First-principles data

Q: What does HSE06 give for Hf$_{4}$InGaC$_{2}$ in R$\bar{3}$m?
A: The theoretical E$_{gap}$ is 0.0 eV.

Task: estimate the r2SCAN0 result for LaYSn2Sb2O12 in P31m (+2.25% biaxial strain in the (0001) plane, other dimensions held).
Answer: theoretical E$_{gap}$ 4.3 eV

Q: What does DD-r2SCANH give for Al3GaGe4Se4 in C2/m?
A: The theoretical E$_{gap}$ is 1.4 eV.

Task: estimate the TASK result for NaHCl2 in Pnnm (+1.5% uniaxial strain along [010]).
Answer: theoretical E$_{gap}$ 8.9 eV

Task: estimate the M06-SX result for Te$_{2}$Se in R3m (at a pressure of 0.5 GPa).
Answer: theoretical E$_{gap}$ 1.0 eV

Task: estimate the HSE06 result for W$_{2}$Ru$_{3}$Ni in Cm (ε$_{biax}$ = +1.2% in the (100) plane).
Answer: theoretical E$_{gap}$ 0.0 eV

Task: estimate the HSE06+D3(BJ) result for Nb2SSeTe2 in P3m1, trigonal (P3m1-ordered, unlike-pair fraction 8%).
Answer: theoretical E$_{gap}$ 0.0 eV

Q: What does PBE0 give for Sr$_{2}$FeCuO$_{4}$ in C2/m?
A: The theoretical E$_{gap}$ is 3.3 eV.

Q: What does HSE06+D3(BJ) give for Li$_{2}$SnBr$_{6}$ in P$\bar{3}$1m?
A: The theoretical E$_{gap}$ is 2.7 eV.

Q: What does HSE06 give for famatinite-type In$_{3}$GaAs$_{4}$ (under uniaxial strain of +3% in the [001] direction, other dimensions fixed)?
A: The theoretical E$_{gap}$ is 0.3 eV.
In the lab, unstrained In3GaAs4 (alloy, F-43m) shows a band gap of 0.57 eV (13 K, photoluminescence).

Q: What does HSE06 give for Cu$_{2}$Pt in P$\bar{3}$m1?
A: The theoretical E$_{gap}$ is 0.0 eV.

Task: estimate the r2SCAN+D3(BJ) result for InGaCl$_{6}$ in C2 (cell parameters taken from InAlCl$_{6}$).
Answer: theoretical E$_{gap}$ 4.2 eV

Task: estimate the HSE06 result for Li$_{2}$Ba$_{2}$SbBi in P$\bar{6}$m2 (+3% shear deformation between [0001] and [11$\bar{2}$0]).
Answer: theoretical E$_{gap}$ 1.2 eV

Q: What does LDA (VWN) give for Tl2O in R-3m?
A: The theoretical E$_{gap}$ is 0.5 eV.

Q: What does HSE06+D3(BJ) give for Ge$_{2}$S$_{2}$SeTe in Pm?
A: The theoretical E$_{gap}$ is 0.0 eV.

Q: What does OFR2 give for InSnBi in Pnma ((010) biaxial strain, ε$_{∥}$ = +1.5%, ε$_{⊥}$ = 0)?
A: The theoretical E$_{gap}$ is 0.0 eV.